Calculated properties

[MACE-MPA-0 (machine-learned potential)] VGeO4 in #65: GH = 74.12 GPa, E_VRH = 197.6 GPa, ν_VRH = 0.333, polycrystalline longitudinal sound velocity = 7.576 km s⁻¹, transverse acoustic velocity vT in polycrystalline form = 3.794 km s⁻¹, Debye temperature from elastic wave velocities = 586.5 K
[PET-OMat-S (machine-learned potential)] FePtNi2 in #47: GH = 80.00 GPa, E_VRH = 210.1 GPa, ν_VRH = 0.313, polycrystalline longitudinal sound velocity = 4.885 km s⁻¹, transverse acoustic velocity vT in polycrystalline form = 2.547 km s⁻¹, Debye temperature from elastic wave velocities = 366.6 K
[rVV10] In2SeS in R3m: GH = 15.01 GPa, E_VRH = 38.58 GPa, elastic tensor component C11 = 65.92 GPa, elastic tensor component C12 = 22.39 GPa, elastic tensor component C13 = 16.41 GPa, elastic tensor component C33 = 38.50 GPa
[SevenNet-0 (machine-learned potential)] TiNbN2 in P-6m2: GH = 141.7 GPa, E_VRH = 370.3 GPa, elastic tensor component C11 = 520.5 GPa, elastic tensor component C12 = 258.6 GPa, elastic tensor component C13 = 157.7 GPa, elastic tensor component C33 = 693.5 GPa
[PET-OMat-S (machine-learned potential)] Nb2VSn in #40: GH = 35.21 GPa, E_VRH = 97.49 GPa
[GGA-PBE] ordered In0.6Ga0.4P0.6As0.4 in #44: GH = 33.62 GPa, E_VRH = 84.91 GPa
[DFT-LDA] ScInN2 in P4/mmm: GH = 123.8 GPa, E_VRH = 307.7 GPa, mixing enthalpy with respect to Fm-3m ScN and Fm-3m InN = 87.32 meV atom⁻¹, ν_VRH = 0.242, polycrystalline longitudinal sound velocity = 7.411 km s⁻¹, transverse acoustic velocity vT in polycrystalline form = 4.321 km s⁻¹
[SevenNet-l3i5 (machine-learned potential)] Cd5ZnSSe5 in #8: GH = 15.36 GPa, E_VRH = 41.62 GPa, ν_VRH = 0.355
[r2SCAN meta-GGA] cubic CaTiO3 in Pm-3m: GH = 116.4 GPa, E_VRH = 291.2 GPa, elastic tensor component C11 = 372.7 GPa, elastic tensor component C12 = 105.8 GPa, elastic tensor component C44 = 106.3 GPa, ν_VRH = 0.251; vs expt.: CaTiO3 (Pnma): shear modulus 106 GPa (ultrasonic interferometry); CaTiO3 (perovskite, Pnma): Poisson's ratio 0.25
[PET-OMAD-S (machine-learned potential)] Na2Cd3Se2S2 in #35: GH = 12.87 GPa, E_VRH = 34.63 GPa, largest normal-mode wavenumber at the simulation cell's Brillouin-zone center = 324.6 cm⁻¹, mixing enthalpy with respect to P-43m Na2Cd3S4 and P-43m Na2Cd3Se4 = -0.285 meV atom⁻¹
[PET-OMat-S (machine-learned potential)] ordered Mg0.125Zn0.125Cd0.75S0.375Se0.625 in #8: GH = 17.09 GPa, E_VRH = 45.92 GPa, largest normal-mode wavenumber at the simulation cell's Brillouin-zone center = 330.0 cm⁻¹, mixing enthalpy with respect to Cm Mg2Cd6S3Se5 and Cm Zn2Cd6S3Se5 = -0.309 meV atom⁻¹, ν_VRH = 0.344, polycrystalline longitudinal sound velocity = 3.876 km s⁻¹
[GGA-PBE] Sr2PbMgNb2O9 in #164: GH = 74.84 GPa, E_VRH = 189.6 GPa, elastic tensor component C11 = 239.2 GPa, elastic tensor component C12 = 85.92 GPa, elastic tensor component C13 = 80.88 GPa, elastic tensor component C33 = 243.9 GPa
[Stillinger-Weber (force field)] zinc blende CdSe in #216: GH = 31.25 GPa, E_VRH = 78.48 GPa, elastic tensor component C11 = 87.51 GPa, elastic tensor component C12 = 36.53 GPa, elastic tensor component C44 = 35.82 GPa, ν_VRH = 0.256; vs expt.: CdSe (F-43m): Young's modulus 53 GPa (film, on GaSb (211)B substrate, nanoindentation); CdSe (P63mc): shear modulus 15.29 GPa (polycrystal, 295 K, from pulse-echo speeds of sound), Poisson's ratio 0.37
[GFN1-xTB (tight binding)] ordered AlAs0.75P0.25 in #215: GH = 30.47 GPa, E_VRH = 79.69 GPa, largest normal-mode wavenumber at the simulation cell's Brillouin-zone center = 386.6 cm⁻¹, mixing enthalpy with respect to F-43m AlAs and F-43m AlP = -20.06 meV atom⁻¹, ν_VRH = 0.308, empirical-model Hv = 4.600 GPa
[EAM (force field)] ZrTa2Au in #40: GH = 45.73 GPa, E_VRH = 125.2 GPa, largest normal-mode wavenumber at the simulation cell's Brillouin-zone center = 249.6 cm⁻¹, mixing enthalpy with respect to Pm-3n Zr3Au and Pm-3n Ta3Au = -57.60 meV atom⁻¹
[GGA-PBEsol] ordered KO3Br0.5Cl0.5 in #160: GH = 11.00 GPa, E_VRH = 27.06 GPa, elastic tensor component C11 = 39.90 GPa, elastic tensor component C12 = 12.80 GPa, elastic tensor component C13 = 11.02 GPa, elastic tensor component C33 = 16.34 GPa